We ran DFT (r2SCAN) on monoclinic MoNiB2 (P21/m) and found that its cell volume per atom is 9.2 Å^3/atom. We ran DFT (r2SCAN) on Th(SeO3)2 (Pna21) and found that its cell volume per atom is 15.1 Å^3/atom. When KSr2Cd2Sb3 (Pnma) is calculated with r²SCAN+rVV10, the cell volume per atom is 31.4 Å^3/atom. When Rb2PuI4Br2 (C2/m) is calculated with r²SCAN+rVV10, the cell volume per atom is 40.7 Å^3/atom. When C16H14F6N4O6S2Te2 (P-1) is calculated with r²SCAN+rVV10, the cell volume per atom is 10.8 Å^3/atom. We ran DFT (r2SCAN) on orthorhombic SrMnZr2N4 (Cmcm) and found that its cell volume per atom is 13.3 Å^3/atom. We ran DFT (r2SCAN) on monoclinic Sc2Zr2O7 (C2/m) and found that its cell volume per atom is 14.7 Å^3/atom. We ran DFT (r2SCAN) on hexagonal ScTi5 (P-62m) and found that its cell volume per atom is 18.3 Å^3/atom. When orthorhombic MgAu2Sn (Cmcm) is calculated with DFT (r2SCAN), the cell volume per atom is 19.7 Å^3/atom. When hexagonal Zr5Bi (P-62m) is calculated with DFT (r2SCAN), the cell volume per atom is 23.4 Å^3/atom. We ran DFT (r2SCAN) on tetragonal LiNbO3 (P4mm) and found that its cell volume per atom is 12.6 Å^3/atom. In the lab, LiNbO3 (R3c) shows a volume of 10.62 Å³/atom (293 K, diffraction). We ran r²SCAN+rVV10 on orthorhombic SrAl2Po4 (Cccm) and found that its cell volume per atom is 35.7 Å^3/atom. When Nb6WFe (I4/mmm) is calculated with DFT (r2SCAN), the cell volume per atom is 17.0 Å^3/atom. We ran DFT (r2SCAN) on Co2NiPt (Pmm2) and found that its cell volume per atom is 12.1 Å^3/atom. We ran DFT (r2SCAN) on tetragonal Y2Ni3RuGe4 (P-4m2) and found that its cell volume per atom is 16.1 Å^3/atom. When monoclinic Ca2CrTaO6 (P21/m) is calculated with r²SCAN+U, the cell volume per atom is 11.5 Å^3/atom. When monoclinic K4Co3F12 (C2/m) is calculated with r²SCAN+U, the cell volume per atom is 13.6 Å^3/atom. When Sr8Ag2Si (Cm) is calculated with DFT (r2SCAN), the cell volume per atom is 41.9 Å^3/atom. When rhombohedral Li2ReCl6 (R-3) is calculated with r²SCAN+rVV10, the cell volume per atom is 21.2 Å^3/atom. We ran DFT (r2SCAN) on tetragonal WMo6 (I4/mmm) and found that its cell volume per atom is 15.7 Å^3/atom. We ran DFT (r2SCAN) on Pd6CuSn (P4/mmm) and found that its cell volume per atom is 15.1 Å^3/atom. We ran r²SCAN+rVV10 on monoclinic C18H22N2O6 (C2) and found that its cell volume per atom is 9.0 Å^3/atom. As measured, it has a volume of 9.40 Å³/atom (120 K, diffraction). We ran r²SCAN+rVV10 on monoclinic Sr3Pm2UP6 (C2/m) and found that its cell volume per atom is 26.1 Å^3/atom. When orthorhombic Sc11Pd4In9 (Cmmm) is calculated with DFT (r2SCAN), the cell volume per atom is 20.9 Å^3/atom. We ran DFT (r2SCAN) on BaSr3Zn3 (R-3m) and found that its cell volume per atom is 40.4 Å^3/atom. When hexagonal Rb2Mo3As3 (P-6m2) is calculated with r²SCAN+rVV10, the cell volume per atom is 26.0 Å^3/atom. When TiMoGa (I4/mmm) is calculated with DFT (r2SCAN), the cell volume per atom is 16.1 Å^3/atom. We ran DFT (r2SCAN) on orthorhombic Ni5Zn6 (Immm) and found that its cell volume per atom is 12.3 Å^3/atom. When Sr2HfVO6 (C2/m) is calculated with r²SCAN+U, the cell volume per atom is 12.6 Å^3/atom. When Ru2I5Cl (Amm2) is calculated with r²SCAN+rVV10, the cell volume per atom is 31.5 Å^3/atom. When tetragonal PtCu2Au (P4/mmm) is calculated with DFT (r2SCAN), the cell volume per atom is 13.9 Å^3/atom. We ran DFT (r2SCAN) on monoclinic ScHf2TaC4 (P2/m) and found that its cell volume per atom is 12.1 Å^3/atom.